First-principles data

Q: What does PBE give for CrTaO4 in I4_1md?
A: The modulus of rigidity is 104.8 GPa and the E is 270 GPa.
Experiment gives CrTaO4 (alloy, P42/mnm) a shear modulus of 107 GPa and a Young's modulus of 268 GPa.

Task: estimate the r2SCAN result for Ba2Bi in I4/mmm.
Answer: volume 45 Å^3/atom

Q: What does r2SCAN+U give for KCuVF7 in C2/c?
A: The volume is 15 Å^3/atom.

Task: estimate the HSE06 result for FeSc4Al3O12 in P-6m2.
Answer: heat of formation -3.2 eV atom⁻¹

Task: estimate the r2SCAN result for ThScSb in I4/mmm.
Answer: B_0 84 GPa

Task: estimate the r2SCAN+rVV10 result for BaMg2Ge2 in I4/mmm.
Answer: heat of formation -0.6 eV atom⁻¹

Q: What does PBE give for SrNi2In3 in P6/mmm?
A: The calculated density is 6.99 g/cm3, the ΔE vs. competing phases is 94 meV/atom, the E_coh is 3.21 eV atom⁻¹ and the total density of states (TDOS) at E_F is 0.71 per eV per atom.

Q: What does PBE give for CaGdAlO4 in C2/m?
A: The maximum on-site magnetic moment is 6.79 Bohr magnetons, the saturation magnetization is 0.00 T and the lowest energy among non-FM spin configurations, referenced to FM is -2.9 meV per magnetic atom.

Task: estimate the r2SCAN result for VCr2Ge2 in Pbcm.
Answer: B_0 82 GPa

Task: estimate the HSE06 result for NaBiMgIrO6 in R3.
Answer: E_g (HSE06) 1.03 eV

Task: estimate the r2SCAN result for V2ReN2 in I4/mmm.
Answer: heat of formation -0.9 eV atom⁻¹

Q: What does r2SCAN give for β-SbO2 in C2/c?
A: The high-frequency dielectric constant ε_∞ (r2SCAN) is 4.73.

Task: estimate the HSE06 result for Lu2CoRhO6 in P2_1/c.
Answer: volume 10 Å^3/atom

Task: estimate the HSE06 result for Al2SnSe4 in Cccm.
Answer: theoretical E_g (direct) 2.34 eV

Task: estimate the r2SCAN+D3 result for (C2HN3Cl2)(Cl2) in P-1.
Answer: heat of formation -0.1 eV atom⁻¹

Task: estimate the r2SCAN result for BaHg2Bi2 in P-3m1.
Answer: B_0 33 GPa